Simulation summary

Li<sub>2</sub>TaBiO<sub>6</sub> (R3, #146), Ti replacing Ta, 1-in-4 replacement
functional: HSE06
net spin moment of the cell: 1 μB

CaTl<sub>2</sub>PbBr<sub>6</sub> (R3, #146)
functional: r2SCAN
volume: 37.0 Å³ per atom

Sr<sub>5</sub>Ca (P-62m, #189)
functional: HISS
elastic constant C33: 30.98 GPa
elastic constant C44: 5.11 GPa
Poisson's ratio (Hill average): 0.277
longitudinal speed of sound in a polycrystal: 2.973 km/s
transverse speed of sound in a polycrystal: 1.651 km/s
elastic Debye temperature: 143.0 K

Mg<sub>9</sub>LaRh<sub>3</sub> (P-1, #2), neutral Rh-on-Mg antisite defect (next to 8 Mg and 2 Rh), supercell size: 26 atoms
functional: r2SCAN
density of states within about 0.4 eV of the Fermi level: 0.627 states/eV per atom

Ni4Au2Si7 (C2/m)
functional: r2SCAN
density of states within about 0.4 eV of the Fermi level: 0.175 states/eV per atom

Pd<sub>6</sub>Ga<sub>8</sub>Al (0001) surface (R-3, #148), film thickness 10.3 Å
functional: HSE06
work function: 4.31 eV

Fe<sub>3</sub>AlSi<sub>2</sub> (110) surface (P4/mmm, #123), film thickness 7.8 Å
functional: r2SCAN
mean distance to the nearest neighbour: 2.348 Å
distance between the film's outermost nuclei: 6.124 Å
shortest distance between two atoms: 2.309 Å

MgCdHgTe<sub>3</sub> (Cm, #8), Al replacing Hg, 1-in-6 replacement
functional: LDA
remark: doubtful: it includes the strain energy of another functional's geometry
substitution energy: 0.05 eV

Nb<sub>3</sub>As<sub>2</sub>P (Imm2, #44), neutral missing Nb atom (site 2 of 4), pure-element reservoirs, 36-atom supercell
functional: SevenNet-0 (machine-learned potential)
formation energy: 2.05 eV

Hf<sub>4</sub>NiGe (100) surface (I422, #97), film thickness 12.9 Å
functional: HSE06
calculated band gap: 0.00 eV

rhombohedral perovskite potassium niobate, Ta replacing K, 1-in-7 replacement
functional: MS-PBEl
remark: doubtful
net spin moment of the cell: 1.964 μB

Ti<sub>5</sub>Ga<sub>2</sub>Sn (Fmmm, #69), In replacing Sn, 1-in-4 replacement
functional: PBEsol
density of states within about 0.4 eV of the Fermi level: 1.252 states/eV per atom

Sc<sub>5</sub>In<sub>2</sub>Al (100) surface (I4/mmm, #139), film thickness 11.1 Å
functional: r2SCAN
surface energy: 1.17 J/m²

ScPtSn (11-20) surface (P6<sub>3</sub>mc, #186), film thickness 9.0 Å
functional: HSE12
density of states within about 0.2 eV of the Fermi level: 0.383 states/eV per atom

GaAl<sub>3</sub>P<sub>2</sub>Sb<sub>2</sub> (010) surface (Cm, #8), film thickness 6.2 Å
functional: TM
calculated band gap: 0.34 eV

HfTiPt2Se8 (C2)
functional: r²SCAN+D3(BJ)
calculated band gap: 0.45 eV

ScAgSn (P63mc), (10-10) surface, 15.8 Å film
functional: r2SCAN
mean distance to the nearest neighbour: 2.812 Å
distance between the film's outermost nuclei: 14.70 Å
shortest distance between two atoms: 2.725 Å

Ca2Pb3As3O12Cl (P63/m)
functional: HSE06
volume: 15.5 Å³ per atom
measured: volume = 15.23 Å³/atom (diffraction)

Ba3Al4 (Immm), (100) surface, 11.4 Å film
functional: LDA
remark: doubtful: it includes the strain energy of another functional's geometry
surface energy: 0.85 J/m²

Sc<sub>8</sub>C<sub>2</sub>Bi<sub>3</sub>Pb (Amm2, #38)
functional: HSE06
density of states within about 0.4 eV of the Fermi level: 0.569 states/eV per atom
energy of mixing from Sc4CPb2 and Sc4CBi2 in the I4/mmm structure: -2.578 meV/atom

ScHfRhCo (F-43m, #216)
functional: r2SCAN
density of states within about 0.4 eV of the Fermi level: 0.402 states/eV per atom
spin polarisation near the Fermi level: 48.52 %
largest spin moment on one atom: 1.430 μB

Ca<sub>3</sub>Sc<sub>2</sub>HfAs<sub>6</sub> (C2/m, #12)
functional: HISS
calculated band gap: 0.00 eV

Ca<sub>2</sub>MgIn<sub>6</sub> (10-10) surface (P-3m1, #164), film thickness 11.1 Å
functional: HSE12s
remark: doubtful
density of states within about 0.2 eV of the Fermi level: 0.335 states/eV per atom

RuTlTeO<sub>6</sub> (P312, #149), neutral interstitial Li atom, pure-element reservoirs, 27-atom supercell
functional: BEEF-vdW
remark: doubtful: it includes the strain energy of another functional's geometry
formation energy: -2.57 eV

Y<sub>2</sub>Sc<sub>2</sub>Ge<sub>2</sub>N (I4/mmm, #139)
functional: PET-OMAD-S (machine-learned potential)
remark: without LO-TO splitting
highest zone-center phonon frequency: 527 cm⁻¹

Bi<sub>2</sub>Sb<sub>2</sub>TeSe<sub>5</sub>, two-dimensional (2D) nanosheet
functional: PBEsol
remark: doubtful
hole mass (harmonic mean over directions): 0.660 m_e

Pd<sub>3</sub>Sn<sub>2</sub>S<sub>2</sub> (I2<sub>1</sub>3, #199), N replacing S, 1-in-8 replacement
functional: r2SCAN
substitution energy: 2.16 eV

Cd<sub>5</sub>S<sub>3</sub>SeTe (010) surface (Imm2, #44), film thickness 4.3 Å
functional: BEEF-vdW
ionization potential: 5.47 eV

Y5ScN6 (C2/m), (010) surface, 5.1 Å film
functional: HISS
calculated band gap: 0.55 eV

V7Cr (I4/mmm), Nb substituting for Cr, 1 in 4
functional: optPBE-vdW
remark: doubtful: it includes the strain energy of another functional's geometry
substitution energy: 0.43 eV

D022 TaPd<sub>3</sub>, Pb replacing Ta, 1-in-9 replacement
functional: SOGGA11
density of states within about 0.4 eV of the Fermi level: 0.397 states/eV per atom

InGeS<sub>3</sub>, two-dimensional (2D) nanosheet
functional: TM
calculated widest gap near the Fermi level: 1.961 eV
calculated gap between filled and empty levels: 1.961 eV